Calculated properties

1. O6Pb2RuTi [Fm-3m], fixed Ba2TiRuO6 cell: r2SCAN calculated bandgap energy 0.00 eV
2. AlBN2 [R3m], under biaxial strain of -0.5% in the (0001) plane: PBE (0001) out-of-plane strain 0.143 %
3. B2 MnPd [Pm-3m]: PBE (remark: not the ground state) density of states within about 0.2 eV of the Fermi energy 0.562 states/eV per atom, spin polarization near the Fermi level -51.47 %, maximum local spin moment 3.845 μ_B [experimental value: MnPd (CuAuI type, P4/mmm): ordered moment = 4.4 μB (for Mn, 298 K, neutron diffraction)]
4. ReS4V [P-6m2]: LDA (remark: doubtful: it includes the strain energy of another functional's geometry) formation energy -0.79 eV atom⁻¹
5. CdHgMgSe3 [P3m1]: HSE06 calculated bandgap energy 1.15 eV
6. 39R-CSi, uniaxially strained by +0.75% along [0001]: PBEsol average lateral strain -0.069 %
7. Hf3ZrS7Se [Cm]: PBE+D3(BJ) lattice constant a 24.03 angstrom, b-axis lattice constant 3.621 angstrom, c-axis length 6.268 angstrom, D_calc 5.865 g/cm^3, average nearest-neighbor distance ⟨d_NN⟩ 2.547 angstrom, angle β between the conventional lattice vectors a and c 105.1 degrees
8. B2 AlNi: PBE density of states within about 0.2 eV of the Fermi energy 0.427 states/eV per atom
9. ordered In0.5Ga0.5S0.75Se0.25 [P3m1], under biaxial strain of +0.5% in the (0001) plane: PBE+D3(BJ) lattice constant a 3.784 angstrom, c-axis length 15.95 angstrom, D_calc 4.570 g/cm^3, average nearest-neighbor distance ⟨d_NN⟩ 2.480 angstrom, shortest Ga–X distance (X in the first shell) 2.399 angstrom, largest Ga–ligand distance in the first coordination shell 2.456 angstrom
10. AuNa2P [Cmcm], uniaxially strained by -0.5% along [001]: PBE calculated smallest direct gap 0.353 eV
11. alpha-Br3CsPb: LDA conduction-band effective mass 0.19 m_e
12. HfW3Ge2Si6 [Cm]: PET-MAD-S 1.6 (machine-learned potential) bulk modulus B_0 171 GPa
13. Hf5C2N3 [C2/m], -1.5% biaxial strain in the (001) plane: PBE largest C–ligand distance in the first coordination shell 2.292 angstrom, (001) out-of-plane strain 0.777 %
14. α-cristobalite GeO2 [P4_12_12]: PBE+D3 volume per atom 14.8 Å3/atom [experimental value: GeO2 (P42/mnm): volume = 9.22 Å³/atom (diffraction)]
15. Ag3AuGaIn3 [Amm2], under biaxial strain of -1% in the (010) plane: PBE density of states within about 0.2 eV of the Fermi energy 0.327 states/eV per atom, E_strain 1.292 meV/atom, ⟨σ_∥⟩ (tension positive) -0.813 GPa
16. HfO2PbS [P4/mmm]: r2SCAN volume per atom 17.3 Å3/atom